the β-tin nitride (0001) surface (3.4 Å film) was studied in PBEsol, where its electron affinity equals 4.9 eV.
laffittite (AgAsHgS$_{3}$) was studied in r2SCAN, where its a-axis lattice constant equals 6.701 Å, its b lattice parameter equals 11.34 Å and its lattice parameter c equals 7.846 Å. When it is measured, a = 6.643, c = 7.732 Å (X-ray diffraction, on the paper's own axes).
Within PBEsol, the (10-10) surface of MnZnSe2 [P-3m1] (9.8 Å film) is found to have a specific surface energy of 0.5 J/m2.
Within PBE+rVV10L, InN$_{3}$Sc$_{2}$ [I4/mmm, No. 139] is found to have a volume of 12 Å³/atom.
Within PET-OMat-S (machine-learned potential), MoNTi [Imma, No. 74] (remark: without LO-TO splitting) is found to have an ω$_{max}$(Γ) of 587 cm-1.
The (11-20) surface of Y2Ni2BiSb [R3m] (6.7 Å film) was studied in PBEsol, where its specific surface energy equals 1.4 J/m2.
ordered Zr$_{0.5}$Ti$_{0.5}$Si$_{2}$ [Amm2, No. 38] was studied in PBEsol, where its a-axis lattice constant equals 3.607 Å, its b lattice parameter equals 3.593 Å and its lattice parameter c equals 14.00 Å.
The (110) facet of rubidium hexafluorosilicate (Rb$_{2}$SiF$_{6}$) [Fm$\bar{3}$m, No. 225] (9.2 Å film) was studied in r2SCAN, where its nearest-neighbor distance averaged over all atoms equals 1.968 Å and its minimum nearest-neighbour distance equals 1.680 Å.
Within r2SCAN, AlIn5P2As3Sb [P1] is found to have a volume of 28 Å³/atom.
the ordered Si$_{0.5}$Ge$_{0.5}$ (100) surface [Imm2, No. 44] (7.9 Å film, hydrogen-capped) was studied in PBE (remark: doubtful: it includes the strain energy of another functional's geometry), where its excess energy per unit surface area vs. the bulk and free H$_{2}$ molecules equals 0.129 J/m2.
Within LDA, the AlGaNP (11$\bar{2}$0) surface [P3m1, No. 156] (3.5 Å film) is found to have an electron affinity of 3.4 eV.
Sn substituting for Al (next to 1 As and 3 P) in Ga3Al2P3As2 [Cm] (1 in 6) was studied in PET-OMat-S (machine-learned potential), where its substitution energy equals 1.4 eV.
The (010) facet of cobalt ditelluride (CoTe$_{2}$) [Pnnm, No. 58] (18.6 Å film) was studied in LDA, where its D(E) averaged from about 0.2 eV below to about 0.2 eV above E$_{F}$ equals 0.575 states/eV per atom.
An As atom occupying a Se lattice site (next to 3 Sb) in a sheet of GeSb$_{2}$Se$_{4}$ (under +2.4% of biaxial strain in its plane, 6.25% As) was studied in rev-vdW-DF2, where its largest atomic spin magnetic moment equals 0.098 Bohr magnetons.
the Al$_{4}$GeO$_{8}$ (001) surface [C2/m, No. 12] (15.2 Å film) was studied in PBE+D3, where its VBM depth below vacuum equals 6.6 eV.
the t-hafnium oxide (100) surface (10.8 Å film) was studied in HSE06@PBE, where its electron affinity equals 1.5 eV. Experimentally, HfO2 (phase not stated) has an electron affinity of 2.7 eV.
Within PBE, the alpha-PbO2-type tin dioxide (010) surface [Pbcn, No. 60] (8.7 Å film) is found to have a computed band gap of 1.0 eV. When SnO2 (Pbcn) is measured, the band gap is 3.74 eV (film, optical transmission).
The (110) facet of aluminum tantalate (AlTaO$_{4}$) [I4$_{1}$md, No. 109] (9.2 Å film) was studied in PBE, where its specific surface energy equals 1.0 J/m2.
rock-salt ScN [Fm-3m] was studied in PBE, where its density equals 4.266 g/cm3 and its Sc–neighbour distance averaged over the 6 closest atoms equals 2.256 Å. Experiment gives it a density of 4.21 g/cm³ (cubic, theoretical (fully dense) density).
Within HSE06, P substituting for S in a sheet of MoS2 (7.14% P) (remark: doubtful) is found to have a VBM depth below vacuum of 6.2 eV.
Lu3ScGa2Al2O12 [R3] was studied in PBE, where its electron effective mass equals 0.42 m0.
Within PBE, Co$_{3}$Ni$_{5}$Sn$_{4}$V$_{4}$ [P$\bar{4}$3m, No. 215] is found to have a volume of 14 Å³/atom.
Ac4O4BrCl3 [I4mm] was studied in PBEsol, where its electron effective mass equals 0.51 m0.
A Se atom occupying an I lattice site in beta-silver iodide [P6$_{3}$mc, No. 186] (1 in 18) was studied in PBEsol, where its a-axis lattice constant equals 4.525 Å, its lattice parameter c equals 7.427 Å, its avg. dopant–NN distance (4 neighbors) equals 2.515 Å and its volumetric strain based on volume per atom equals -1.754 %.
Within r2SCAN, the (010) surface of K2Au2GeSe4 [Fddd] (10.5 Å film) is found to have an electron affinity of 3.6 eV.
Within PBE+D3(BJ), a two-dimensional crystal of Mo$_{3}$S$_{4}$Se$_{4}$W [R3m, No. 160] (1 layer) is found to have a computed band gap of 1.6 eV.
BrCu$_{2}$P [R3m, No. 160] was studied in PET-MAD-S 1.6 (machine-learned potential), where its min. optical phonon freq. at Γ (imag. as negative) equals 56.77 cm-1.
Within r2SCAN, a neutral As interstitial in Ni2AsSb [P-6m2] (32-atom cell) is found to have a D(E) averaged from about 0.4 eV below to about 0.4 eV above E$_{F}$ of 0.501 states/eV per atom.
Within PBEsol, ordered Sc$_{0.8}$In$_{0.2}$N [Immm, No. 71] is found to have an enthalpy of formation of -1.6 eV per atom.
AlHf$_{4}$Ni$_{4}$Sn [P4/m, No. 83] was studied in MACE-MPA-0 (machine-learned potential), where its enthalpy of formation equals -0.6 eV per atom.
Within PBEsol, neutral antisite Mo on the Pt sublattice in MoPt [P$\bar{6}$m2, No. 187] (under -1% of biaxial strain in the (0001) plane, 36-atom cell) is found to have a D(E) averaged from about 0.4 eV below to about 0.4 eV above E$_{F}$ of 0.800 states/eV per atom.
α-Ga2O3 [R-3c] was studied in PBEsol, where its volume equals 10 Å³/atom. In experiments on Ga2O3 (C2/m), the volume is 10.44 Å³/atom (273 K, diffraction).